DFT results

tetragonal AlGa₃P₄ in I4̄2m / DFT (r2SCAN) / average linear coefficient of thermal expansion (CTE) at 100 K 1.1 ×10⁻⁶ K⁻¹ / average linear coefficient of thermal expansion (CTE) at 200 K 3.7 ×10⁻⁶ K⁻¹ / average linear coefficient of thermal expansion (CTE) at room temperature 4.9 ×10⁻⁶ K⁻¹ / average linear coefficient of thermal expansion (CTE) at 400 K 5.4 ×10⁻⁶ K⁻¹ / average linear coefficient of thermal expansion (CTE) at 500 K 5.7 ×10⁻⁶ K⁻¹ / average linear coefficient of thermal expansion (CTE) at 700 K 5.9 ×10⁻⁶ K⁻¹
Ba4IrO6 in R-3c / DFT (r2SCAN) / average linear coefficient of thermal expansion (CTE) at 1000 K 13.0 ×10⁻⁶ K⁻¹
Ba2CaTeO6 in Fm-3m / DFT (r2SCAN) / average linear coefficient of thermal expansion (CTE) at 1000 K 12.2 ×10⁻⁶ K⁻¹ / average linear coefficient of thermal expansion (CTE) at 1300 K 12.3 ×10⁻⁶ K⁻¹
orthorhombic cobalt orthovanadate (Co₃V₂O₈) in Cmc2₁ / r2SCAN+U / average linear coefficient of thermal expansion (CTE) at 100 K 3.1 ×10⁻⁶ K⁻¹ / average linear coefficient of thermal expansion (CTE) at 200 K 6.3 ×10⁻⁶ K⁻¹ / average linear coefficient of thermal expansion (CTE) at room temperature 7.7 ×10⁻⁶ K⁻¹ / average linear coefficient of thermal expansion (CTE) at 400 K 8.4 ×10⁻⁶ K⁻¹ / average linear coefficient of thermal expansion (CTE) at 500 K 8.8 ×10⁻⁶ K⁻¹ / average linear coefficient of thermal expansion (CTE) at 700 K 9.2 ×10⁻⁶ K⁻¹; vs lab value: Co3V2O8 (Cmce): linear thermal expansion coefficient = 7.5 10⁻⁶/K (295 K)
rock-salt TiN in Fm-3m / DFT (r2SCAN) / average linear coefficient of thermal expansion (CTE) at 1000 K 9.3 ×10⁻⁶ K⁻¹ / average linear coefficient of thermal expansion (CTE) at 1300 K 9.5 ×10⁻⁶ K⁻¹
cubic Cu₃OTi₃ in Fd3̄m / DFT (r2SCAN) / average linear coefficient of thermal expansion (CTE) at 100 K 5.0 ×10⁻⁶ K⁻¹ / average linear coefficient of thermal expansion (CTE) at 200 K 8.3 ×10⁻⁶ K⁻¹ / average linear coefficient of thermal expansion (CTE) at room temperature 9.4 ×10⁻⁶ K⁻¹ / average linear coefficient of thermal expansion (CTE) at 400 K 9.8 ×10⁻⁶ K⁻¹ / average linear coefficient of thermal expansion (CTE) at 500 K 10.0 ×10⁻⁶ K⁻¹ / average linear coefficient of thermal expansion (CTE) at 700 K 10.1 ×10⁻⁶ K⁻¹
Y2(CO3)3 in I213 / DFT (r2SCAN) / average linear coefficient of thermal expansion (CTE) at 1000 K 6.2 ×10⁻⁶ K⁻¹ / average linear coefficient of thermal expansion (CTE) at 1300 K 6.4 ×10⁻⁶ K⁻¹
trigonal diniobium carbide (Nb₂C) in P3̄m1 / DFT (r2SCAN) / average linear coefficient of thermal expansion (CTE) at 100 K 2.1 ×10⁻⁶ K⁻¹ / average linear coefficient of thermal expansion (CTE) at 200 K 3.8 ×10⁻⁶ K⁻¹ / average linear coefficient of thermal expansion (CTE) at room temperature 4.6 ×10⁻⁶ K⁻¹ / average linear coefficient of thermal expansion (CTE) at 400 K 5.0 ×10⁻⁶ K⁻¹ / average linear coefficient of thermal expansion (CTE) at 500 K 5.3 ×10⁻⁶ K⁻¹ / average linear coefficient of thermal expansion (CTE) at 700 K 5.5 ×10⁻⁶ K⁻¹; vs lab value: Nb2C (phase not stated): linear thermal expansion coefficient = 8.7 10⁻⁶/K
tetragonal Mn₇Pd₉ in I4/mmm / DFT (r2SCAN) / average linear coefficient of thermal expansion (CTE) at 100 K 8.9 ×10⁻⁶ K⁻¹ / average linear coefficient of thermal expansion (CTE) at 200 K 12.0 ×10⁻⁶ K⁻¹ / average linear coefficient of thermal expansion (CTE) at room temperature 12.8 ×10⁻⁶ K⁻¹ / average linear coefficient of thermal expansion (CTE) at 400 K 13.1 ×10⁻⁶ K⁻¹ / average linear coefficient of thermal expansion (CTE) at 500 K 13.2 ×10⁻⁶ K⁻¹ / average linear coefficient of thermal expansion (CTE) at 700 K 13.4 ×10⁻⁶ K⁻¹
hexagonal Ge₃Hf₅ in P6₃/mcm / DFT (r2SCAN) / average linear coefficient of thermal expansion (CTE) at 100 K 5.7 ×10⁻⁶ K⁻¹ / average linear coefficient of thermal expansion (CTE) at 200 K 7.4 ×10⁻⁶ K⁻¹ / average linear coefficient of thermal expansion (CTE) at room temperature 7.8 ×10⁻⁶ K⁻¹ / average linear coefficient of thermal expansion (CTE) at 400 K 8.0 ×10⁻⁶ K⁻¹ / average linear coefficient of thermal expansion (CTE) at 500 K 8.1 ×10⁻⁶ K⁻¹ / average linear coefficient of thermal expansion (CTE) at 700 K 8.2 ×10⁻⁶ K⁻¹
AlB2-type CrB2 in P6/mmm / DFT (r2SCAN) / average linear coefficient of thermal expansion (CTE) at 1000 K 9.8 ×10⁻⁶ K⁻¹ / average linear coefficient of thermal expansion (CTE) at 1300 K 10.0 ×10⁻⁶ K⁻¹
chalcopyrite copper indium sulfide in I4̄2d / DFT (r2SCAN) / average linear coefficient of thermal expansion (CTE) at 100 K 4.1 ×10⁻⁶ K⁻¹ / average linear coefficient of thermal expansion (CTE) at 200 K 7.9 ×10⁻⁶ K⁻¹ / average linear coefficient of thermal expansion (CTE) at room temperature 9.1 ×10⁻⁶ K⁻¹ / average linear coefficient of thermal expansion (CTE) at 400 K 9.6 ×10⁻⁶ K⁻¹ / average linear coefficient of thermal expansion (CTE) at 500 K 9.8 ×10⁻⁶ K⁻¹ / average linear coefficient of thermal expansion (CTE) at 700 K 10.1 ×10⁻⁶ K⁻¹
tetragonal pentaniobium trisilicide (Nb₅Si₃) in I4/mcm / DFT (r2SCAN) / average linear coefficient of thermal expansion (CTE) at 100 K 2.9 ×10⁻⁶ K⁻¹ / average linear coefficient of thermal expansion (CTE) at 200 K 5.1 ×10⁻⁶ K⁻¹ / average linear coefficient of thermal expansion (CTE) at room temperature 5.9 ×10⁻⁶ K⁻¹ / average linear coefficient of thermal expansion (CTE) at 400 K 6.3 ×10⁻⁶ K⁻¹ / average linear coefficient of thermal expansion (CTE) at 500 K 6.5 ×10⁻⁶ K⁻¹ / average linear coefficient of thermal expansion (CTE) at 700 K 6.6 ×10⁻⁶ K⁻¹; vs lab value: linear thermal expansion coefficient = 7.3 10⁻⁶/K
Ca3Cr2Si3O12 in Ia-3d / r2SCAN+U / average linear coefficient of thermal expansion (CTE) at 100 K 2.3 ×10⁻⁶ K⁻¹ / average linear coefficient of thermal expansion (CTE) at 200 K 5.2 ×10⁻⁶ K⁻¹ / average linear coefficient of thermal expansion (CTE) at room temperature 6.8 ×10⁻⁶ K⁻¹ / average linear coefficient of thermal expansion (CTE) at 400 K 7.6 ×10⁻⁶ K⁻¹ / average linear coefficient of thermal expansion (CTE) at 500 K 8.1 ×10⁻⁶ K⁻¹ / average linear coefficient of thermal expansion (CTE) at 700 K 8.7 ×10⁻⁶ K⁻¹; vs lab value: linear thermal expansion coefficient = 7.9 10⁻⁶/K (polycrystal, 300 K, zero-pressure value from P-V-T fit)
B20 manganese monosilicide in P2₁3 / DFT (r2SCAN) / average linear coefficient of thermal expansion (CTE) at 1000 K 10.6 ×10⁻⁶ K⁻¹ / average linear coefficient of thermal expansion (CTE) at 1300 K 10.6 ×10⁻⁶ K⁻¹
tetragonal Mo5Si3 in I4/mcm / DFT (r2SCAN) / average linear coefficient of thermal expansion (CTE) at 1000 K 7.6 ×10⁻⁶ K⁻¹ / average linear coefficient of thermal expansion (CTE) at 1300 K 7.7 ×10⁻⁶ K⁻¹